Crystal  Space group  System  Theory  Remark  Result  observed
terbium vanadium boride Tb2VB4  Ibam, #72  -  PBE  -  volume per atom 15.7 Å³/atom  -
vanadium oxide VO  I4/mmm, #139  at 4 gigapascals  rSCAN  -  volume per atom 9.8 Å³/atom  VO (Fm-3m) at ambient pressure: volume = 8.74 Å³/atom (diffraction)
rocksalt LiH  -  -  PBE  -  calculated smallest valence-to-conduction band gap at the same k-point 2.975 eV  -
D023 ZrAl3  I4/mmm  +2% biaxial strain in the (001) plane  PBEsol  -  average DOS within approximately ±0.2 eV of the Fermi level 0.290 states/eV per atom; elastic strain energy 10.75 meV atom⁻¹; mean biaxial stress (tension positive) 4.784 GPa  -
TeSe3  P4/mmm, #123  under uniaxial strain of +1.6% in the [001] direction  r2SCAN  -  average DOS within approximately ±0.2 eV of the Fermi level 0.523 states/eV per atom; uniaxial stress σ (positive in tension) 1.135 GPa  -
InAuP2O6  C2, #5  -  PBE0@PBE  -  calculated smallest valence-to-conduction band gap at the same k-point 2.630 eV  -
magnesium zinc oxide Mg2ZnO3  P-3m1, #164  under uniaxial strain of -1% in the [0001] direction  GW (G₀W₀@PBE)  -  calculated smallest valence-to-conduction band gap at the same k-point 5.228 eV  -
indium aluminum selenide InAlSe3  Cm, #8  -  SevenNet-l3i5+D3(BJ) (machine-learned potential)  -  minimum optical phonon frequency ω_min at the Γ point (imaginary modes negative) 34.40 cm-1  -
tin platinum sulfide SnPt2S6  P-31m, #162  -  PBE+D3(BJ)  doubtful  average high-frequency dielectric constant 11.04; direction-averaged n(0) 3.323  -
niobium vanadium oxide NbVO4  P-6m2, #187  -  TPSS  -  total magnetic moment per atom 0.03 μB/atom  -
scandium thallium sulfide ScTlS2  P63/mmc, #194  -1.2% (10-10) biaxial strain  HSE06  -  calculated VBM–CBM gap 1.46 eV  unstrained ScTlS2 (P63/mmc): band gap = 1.51 eV (optical)
Sn2WSiO8  R3m  -  LDA  -  calculated smallest valence-to-conduction band gap at the same k-point 2.164 eV  -